## CdGa2Se4 (P-42m, #111), constrained to the ZnGa2Se4 lattice
HSE06 results
remark: without LO-TO splitting
highest zone-center phonon frequency: 279 cm-1
experiment: unstrained CdGa2Se4 (I-4): highest zone-centre phonon = 257 cm⁻¹ (single crystal, room-temperature Raman)

## SrPbSO6 (P312, #149), constrained to the SrGeSO6 lattice
PBEsol results
remark: without LO-TO splitting
highest zone-center phonon frequency: 795 cm-1